First-principles data

PBEsol run on NbVO4(110) slab [I41md, No. 109], 9.4 Å film finished: net spin moment = 0.3 μB per atom
PET-OMAD-S (machine-learned potential) run on Cd2ZnTe3 [Pm, No. 6] finished: volume per atom = 32 Å3/atom
PBE run on IrPdSi2(100) slab [Pmn21, No. 31], 8.7 Å film finished: N(E) within ~0.2 eV of EF = 0.413 states/eV per atom
PBEsol run on NiAs-type CrTe(10-10) slab, 10.5 Å film finished: electron work function = 4.5 eV
rev-vdW-DF2 run on ordered PtS0.6Se1.4 [P3m1, No. 156], Bi on the Se site (Bi_Se) (site 6 of 7), 1 in 21 finished: length of lattice vector a = 3.735 Å, mean distance between the dopant and its 3 nearest neighbours = 2.730 Å, change in average atomic volume = 0.715 %
HSE06+D3(BJ) run on ordered Hg0.5Zn0.5Se0.5Te0.5(11-20) slab [P3m1, No. 156], 8.6 Å film finished: IP = 6.0 eV
PBEsol run on MnSbS2Br(010) slab [C2/m, No. 12], 7.6 Å film finished: conduction band minimum below the vacuum level = 4.5 eV
PBEsol run on WFeCo2P2 [Pmn21, No. 31] finished: N(E) within ~0.4 eV of EF = 0.762 states/eV per atom, electron spin polarization in an energy window around EF = -9.24 %, maximum spin magnetic moment on a single atom = 1.782 μB
PBE run on C15 YIr2, Co on the Ir site (Co_Ir), 1 in 16 finished: N(E) within ~0.4 eV of EF = 0.761 states/eV per atom
PBE+D3(BJ) run on InGaSeTe [P-6m2], Cd substituting for In, 1 in 8 finished: length of lattice vector a = 4.012 Å, c lattice constant = 16.62 Å, mean distance between the dopant and its 4 nearest neighbours = 2.788 Å, change in average atomic volume = -1.295 %
PBE run on GaAl2As3 [P3m1, No. 156] (remark: doubtful: it includes the strain energy of another functional's geometry) finished: heat of formation = -0.4 eV per atom
LDA run on MgZnO2 [R-3m], N substituting for O (next to 3 Mg and 3 Zn), 1 in 16 finished: maximum spin magnetic moment on a single atom = 0.534 μB
LDA run on ordered GeS0.5Se0.5 [Pmn21, No. 31] finished: calculated widest gap in the density of states around EF = 0.722 eV, calculated gap between the highest occupied and lowest unoccupied levels = 0.722 eV; vs expt.: GeS0.5Se0.5 (alloy, Pnma): band gap = 1.28 eV (optical absorption)
LAK run on KBi2 [I41/amd], Sr substituting for K, under +3.6% of biaxial strain in the (001) plane, 25% Sr (remark: doubtful) finished: N(E) within ~0.4 eV of EF = 0.505 states/eV per atom
HSE06 run on ordered In0.2Ga0.2Al0.6As(11-20) slab [R3m, No. 160], 6.2 Å film finished: IP = 5.6 eV
r²SCAN+D3(BJ)-ATM run on beta-InSe finished: volume per atom = 30 Å3/atom